Computed values

1. Bi2 Ca1 Mg2 (#164), lattice parameters and atomic positions from r2SCAN+rVV10: G₀W₀@HSE06 theoretical lowest direct bandgap 1.47 eV
2. Zr₂SnC MAX phase: BEEF-vdW a 3.382 Å, lattice parameter c 14.713 Å; vs measured: a = 3.358 Å (powder)
3. YNiSb (F-43m): B3LYP theoretical bandgap energy 0.89 eV
4. I1 Na1 (#225): r²SCAN atomization energy per atom 2.65 eV atom⁻¹; vs measured: cohesive energy 2.5 eV per atom (NaCl structure)
5. Bi1 O4 Ta1 (#52), at the r²SCAN equilibrium geometry: PBE0 theoretical bandgap energy 5.20 eV; vs measured: Bi1 O4 Ta1 (phase not stated): band gap 2.6 eV
6. YAg (Pm-3m): r²SCAN formation energy from the elements -0.33 eV atom⁻¹; vs measured: formation enthalpy -53.6 kJ/mol
7. AlB2-type ScB₂ (#191): BLYP bulk modulus K 181 GPa; vs measured: bulk modulus 196 GPa (powder, high-pressure X-ray diffraction)
8. Al5 Co2 (#194): B3LYP local spin moment on Co 0.00 μB
9. NaCl-type CaSe: HSE06+D3 theoretical lowest direct bandgap 3.95 eV; vs measured: smallest direct gap 4.9 eV (NaCl structure, 2 K, at X)
10. Ba6SbB3S12 (P21/c): HSE06 formation energy from the elements -1.55 eV atom⁻¹
11. rock-salt LaS (#225): HSEsol (remark: without LO-TO splitting) highest-frequency Γ mode without LO–TO splitting 274 cm⁻¹
12. melilite-type Ca₂MgSi₂O₇: BLYP cell volume per atom 13.4 A^3/atom; vs measured: volume 12.81 Å³/atom (diffraction)